DFT results

rVV10 gives manganese ditelluride (MnTe<sub>2</sub>) [P-3m1, #164] a c<sub>12</sub> of 20.94 GPa, a c<sub>13</sub> of 26.76 GPa, a c<sub>33</sub> of 42.87 GPa, a c<sub>44</sub> of 12.37 GPa, a largest atomic spin magnetic moment of 3.321 μB and a polycrystalline Poisson's ratio ν (Hill average) of 0.320. In the lab, MnTe2 (Pa-3) shows an ordered moment of 4.28 μB (for Mn, 4 K, neutron diffraction).

DFT-PBEsol gives Pd2Ni [I4/mmm] a c<sub>12</sub> of 127.3 GPa, a c<sub>13</sub> of 182.5 GPa, a c<sub>33</sub> of 254.2 GPa, a c<sub>44</sub> of 113.7 GPa, a largest atomic spin magnetic moment of 0.870 μB and a polycrystalline Poisson's ratio ν (Hill average) of 0.336.

DFT-PBEsol predicts that CoAu<sub>3</sub> [R-3m, #166] has a c<sub>12</sub> of 168.9 GPa, a c<sub>13</sub> of 138.2 GPa, a c<sub>33</sub> of 232.3 GPa, a c<sub>44</sub> of 30.42 GPa, a largest atomic spin magnetic moment of 1.848 μB and a polycrystalline Poisson's ratio ν (Hill average) of 0.410.

DFT-PBEsol predicts that Co2PtNi [I4/mmm] has a c<sub>12</sub> of 210.1 GPa, a c<sub>13</sub> of 181.7 GPa, a c<sub>33</sub> of 358.6 GPa, a c<sub>44</sub> of 141.0 GPa, a largest atomic spin magnetic moment of 1.772 μB and a polycrystalline Poisson's ratio ν (Hill average) of 0.296.

DFT-PBEsol gives TaMnRu<sub>2</sub> [P4/mmm, #123] a c<sub>12</sub> of 128.6 GPa, a c<sub>13</sub> of 214.2 GPa, a c<sub>33</sub> of 369.3 GPa, a c<sub>44</sub> of 151.4 GPa, a largest atomic spin magnetic moment of 3.320 μB and a polycrystalline Poisson's ratio ν (Hill average) of 0.297.

DFT-PBEsol predicts that ScRhNi2 [P4/mmm] has a c<sub>12</sub> of 150.1 GPa, a c<sub>13</sub> of 142.1 GPa, a c<sub>33</sub> of 239.8 GPa, a c<sub>44</sub> of 113.6 GPa, a largest atomic spin magnetic moment of 0.309 μB and a polycrystalline Poisson's ratio ν (Hill average) of 0.305.

DFT-PBEsol predicts that CeAg2Ga [Fm-3m] has a c<sub>12</sub> of 79.27 GPa, a c<sub>44</sub> of 12.75 GPa, a polycrystalline Poisson's ratio ν (Hill average) of 0.429, a polycrystalline longitudinal elastic wave velocity v<sub>l</sub> of 3.474 km/s, an isotropic aggregate V<sub>S</sub> of 1.225 km/s and a θ<sub>D</sub> from the mean sound velocity of 152.6 K.

DFT-PBEsol gives HfCo<sub>2</sub>Au [P4/mmm, #123] a c<sub>12</sub> of 140.4 GPa, a c<sub>13</sub> of 157.1 GPa, a c<sub>33</sub> of 295.5 GPa, a c<sub>44</sub> of 137.8 GPa, a largest atomic spin magnetic moment of 0.555 μB and a polycrystalline Poisson's ratio ν (Hill average) of 0.272.